HgSiSe [P3m1], at 1 GPa
functional: rMS-RPBEl
N(E) within ~0.2 eV of EF: 0.289 states/eV per atom
mean Fermi speed: 7.553 10⁵ m/s

TiNb2Ga3 [Cmmm]
functional: WC
N(E) within ~0.2 eV of EF: 0.451 states/eV per atom

PdAu₂AgIn₂ [R3m]
functional: r2SCAN+rVV10
N(E) within ~0.2 eV of EF: 0.370 states/eV per atom

Hf₃Rh₂PtAl₃ [P6̄2m]
functional: optB88-vdW
N(E) within ~0.2 eV of EF: 0.477 states/eV per atom

Yb2PdAuSb2 [P-4m2]
functional: mBEEF
N(E) within ~0.2 eV of EF: 0.444 states/eV per atom

CdSnS₂ [Amm2]
functional: r2SCAN+rVV10
N(E) within ~0.2 eV of EF: 0.147 states/eV per atom
mean Fermi speed: 4.135 10⁵ m/s

CoTi₂S₄ [C2/m]
functional: MS-PBEl
N(E) within ~0.2 eV of EF: 0.589 states/eV per atom

NiZn₃ [I4/mmm]
functional: GGA-PBEsol
N(E) within ~0.2 eV of EF: 0.284 states/eV per atom
mean Fermi speed: 8.033 10⁵ m/s

MnCo2Ge [Fm-3m]
functional: GGA-PBEsol
N(E) within ~0.2 eV of EF: 0.319 states/eV per atom
mean Fermi speed: 5.027 10⁵ m/s
spin polarisation in the vicinity of the Fermi level: 97.48 %
highest spin magnetic moment among all atomic sites: 2.984 μ_B
expt.: ordered moment 3.25 μB (for Mn, XMCD)

Ca₂NiAu₃Ga₄ [P4̄m2], (100) biaxial strain, ε = +3.6%
functional: LDA
remark: doubtful
N(E) within ~0.2 eV of EF: 0.500 states/eV per atom

LaZnGa₃ [I4̄m2], shear strain of +1.8% between the [100] and [001] directions
functional: AM05
N(E) within ~0.2 eV of EF: 0.270 states/eV per atom

Eu₂CuAu₃Sn₄ [C222]
functional: r²SCAN
N(E) within ~0.2 eV of EF: 0.749 states/eV per atom
spin polarisation in the vicinity of the Fermi level: 57.72 %
highest spin magnetic moment among all atomic sites: 6.506 μ_B

SrCuSb₂ [P4/nmm], with the lattice vectors of CaCuSb₂
functional: OFR2
N(E) within ~0.2 eV of EF: 0.424 states/eV per atom

TiVInC [P6₃mc]
functional: GGA-PBEsol
N(E) within ~0.2 eV of EF: 0.603 states/eV per atom
shear modulus (VRH average): 95.10 GPa
Young's modulus E in the Hill approximation: 233.1 GPa
C11: 253.2 GPa
C12: 49.06 GPa
C13: 103.9 GPa

Nb5Se4 [I4/m], +2% biaxial strain in the (110) plane
functional: GGA-PBEsol
N(E) within ~0.2 eV of EF: 0.556 states/eV per atom
strain energy per atom: 10.20 meV per atom
half-trace of the in-plane stress tensor (compression negative): 4.310 GPa

Fe3Ge [Pm-3m], +2% uniaxial strain along [001], other dimensions held
functional: SCAN+rVV10
N(E) within ~0.2 eV of EF: 0.419 states/eV per atom
mean Fermi speed: 5.040 10⁵ m/s
spin polarisation in the vicinity of the Fermi level: 10.27 %
highest spin magnetic moment among all atomic sites: 2.661 μ_B
strain energy per atom: 4.881 meV per atom
applied uniaxial stress (σ > 0 for tension): 5.473 GPa
expt.: unstrained Fe3Ge (Pm-3m): ordered moment 2.2 μB (for Fe, by magnetisation measurements)